{"compound": "Nb1 Ni1 Rh1", "space_group": "P6_3/mmc", "method": "PET-OMat-S (machine-learned potential)", "shear modulus (Hill average) [GPa]": 57.67, "Young's modulus (Hill average) [GPa]": 159.1, "elastic constant C11 [GPa]": 317.0, "elastic constant C12 [GPa]": 234.6, "elastic constant C13 [GPa]": 118.9, "elastic constant C33 [GPa]": 397.3}
{"compound": "Ga1 N1 Ti2", "space_group": "R3m", "method": "GGA-PBEsol", "elastic constant C13 [GPa]": 99.39, "elastic constant C33 [GPa]": 309.3, "elastic constant C44 [GPa]": 119.3, "Poisson's ratio (Hill average)": 0.220, "longitudinal speed of sound in a polycrystal [km/s]": 7.440, "transverse speed of sound in a polycrystal [km/s]": 4.458}
{"compound": "silver(II) sulfate", "space_group": "P-1", "system": "(010)-plane biaxial strain: -3%", "method": "AM05", "computed band gap [eV]": 0.00}
{"compound": "Ba1 Ga1 Zn1", "space_group": "C2/m", "method": "PET-OMat-S (machine-learned potential)", "energy of formation [eV/atom]": -0.33}
{"compound": "Ti2InN", "space_group": "R-3m", "method": "GGA-PBEsol", "phonon-limited resistivity at 300 K [μΩ cm]": 48.9}
{"compound": "SrBa3S4", "space_group": "P4/mmm", "method": "GGA-PBEsol", "volume [Å³/atom]": 30.6}
{"compound": "Cu2 S3 Se1 Si1 Sr1", "space_group": "P1", "method": "r2SCAN meta-GGA", "lattice constant a [Å]": 5.959, "lattice constant b [Å]": 5.993, "lattice constant c [Å]": 6.203, "density [g/cm³]": 4.069, "mean distance to the nearest neighbour [Å]": 2.298, "shortest distance from Se to its first shell of neighbours [Å]": 2.283}
{"compound": "Mo1 S2 Se6 Ti3", "space_group": "Pmm2", "method": "revTPSS", "remark": "doubtful: it includes the strain energy of another functional's geometry", "energy of formation [eV/atom]": -0.96}
{"compound": "P1 Pt3 Sr1", "space_group": "I4mm", "method": "GGA-PBEsol", "energy of formation [eV/atom]": -0.82}
{"compound": "Sb2 Si1 Zn1", "space_group": "I-42d", "system": "under biaxial strain of +1% in the (100) plane, other dimensions fixed", "method": "DD-RSH-CAM", "computed band gap [eV]": 1.03}
{"compound": "1T-TaTe2", "space_group": "P-3m1", "method": "HSE06+D3(BJ)", "density of states within about 0.4 eV of the Fermi level [states/eV per atom]": 0.460}
{"compound": "Hg1 Mg3 S2 Te2", "space_group": "P3m1", "method": "PET-OMat-S (machine-learned potential)", "energy of formation [eV/atom]": -0.86}
{"compound": "tellurium dioxide", "space_group": "Fdd2", "system": "at p = 5 GPa", "lab value": "TeO2 (alpha-TeO2 (paratellurite), P41212) at ambient pressure: smallest direct gap 3.79 eV (powder, diffuse reflectance spectroscopy)", "method": "HSE06 hybrid DFT", "computed smallest direct gap [eV]": 5.386}
{"compound": "Li2 Na1 Rh3 Sn3 Zr3", "space_group": "Imm2", "system": "at p = 6 GPa", "method": "DFT-LDA", "computed band gap [eV]": 1.38}
{"compound": "Ca2ZnNi2", "space_group": "Immm", "system": "+0.8% biaxial strain in the (100) plane", "method": "SevenNet-l3i5 (machine-learned potential)", "volume [Å³/atom]": 19.4}
{"compound": "Fe7 Ga1", "space_group": "I4/mmm", "system": "(110)-plane biaxial strain: +3%", "method": "AM05", "density of states within about 0.2 eV of the Fermi level [states/eV per atom]": 0.724, "spin polarisation near the Fermi level [%]": -35.33, "largest spin moment on one atom [μB]": 2.463}
{"compound": "Ag1 Au1 Zr2", "space_group": "I4/mmm", "system": "constrained to the Zr2AuZn lattice", "method": "HSE06 hybrid DFT", "density of states within about 0.2 eV of the Fermi level [states/eV per atom]": 0.874, "mean Fermi velocity [10⁵ m/s]": 5.647}
{"compound": "orthorhombic sodium fluoroborate", "system": "at p = 1.5 GPa", "lab value": "NaBF4 (Cmcm) at ambient pressure: volume 12.11 Å³/atom (diffraction)", "method": "GGA-PBEsol", "volume [Å³/atom]": 11.5}
{"compound": "Ta", "space_group": "Im-3m", "system": "-1.5% biaxial strain in the (111) plane", "lab value": "unstrained Ta (Im-3m): plasma energy 6.2 eV", "method": "GGA-PBEsol", "density of states within about 0.2 eV of the Fermi level [states/eV per atom]": 1.334, "mean Fermi velocity [10⁵ m/s]": 6.039, "Drude plasma energy (mean over directions) [eV]": 9.232, "Drude plasma energy (in the basal plane) [eV]": 9.223, "Drude plasma energy (along c) [eV]": 9.252, "resistivity times mean free path, ρλ (mean over directions) [10⁻¹⁶ Ω m²]": 4.059}
{"compound": "Cu2 Ge1 Te4 Zn1", "space_group": "I-42m", "system": "uniaxial strain ε = -4.5% along [110]", "method": "BEEF-vdW", "energy relative to the unstrained cell [meV/atom]": 10.79, "uniaxial stress, positive in tension [GPa]": -2.692}
{"compound": "Bi2AsPSe8", "space_group": "P1", "method": "rVV10", "remark": "without LO-TO splitting", "top optical phonon [cm-1]": 379}
{"compound": "Ag2 Au4 Y1", "space_group": "I4/mmm", "method": "GGA-PBEsol", "lowest optical phonon at the zone centre (negative if imaginary) [cm⁻¹]": 48.58, "resistivity from phonons at 300 K (in the basal plane) [μΩ cm]": 22.86, "resistivity from phonons at 300 K (along c) [μΩ cm]": 24.86, "electron-phonon coupling constant λ": 0.486, "electrons' mean free path at 300 K [nm]": 6.212}
{"compound": "Hg4SSe2Te", "space_group": "P4/mmm", "method": "PET-OMat-S (machine-learned potential)", "bulk modulus [GPa]": 48}
{"compound": "Nb1 O10 Ta1 V2", "space_group": "Amm2", "method": "N12", "mean electronic relative permittivity": 5.332, "long-wavelength refractive index (mean over directions)": 2.309}